First-principles data

Compound; Symmetry; System; Functional; Remark; Atomic volume [Å³/atom]; lab value
TaAlCo3Cu; R3m; -; PBEsol; -; 12.2; -
tetragonal Ru₂Sr₃O₇; -; -; PBEsol; doubtful: the run may have ended in a false, metastable or unconverged electronic or spin state; 12.9; volume 12.96 Å³/atom (diffraction)
Rb2MnH4; I4/mmm; -; r2SCAN; "not the ground state; doubtful: it relaxed to a cell whose proportions differ from the given one's by over 8%"; 17.3; -
Pd₂NiAu; No. 156; -; PET-OMat-S (machine-learned potential); -; 15.0; -
ZnFeSr₂O₆; No. 225; -; PBEsol; -; 11.5; -
ZnCdSSe; No. 186; -; PBEsol; -; 23.6; -
SrMg3PbN4; P1; P1 order with 46% unlike pairs; PET-MAD-S 1.6+D3(BJ) (machine-learned potential); -; 14.6; -
WC-type MoP; -; biaxially strained by -2% in the (112̄0) plane; HSE06; -; 13.7; unstrained MoP (P-6m2): volume 14.35 Å³/atom (diffraction)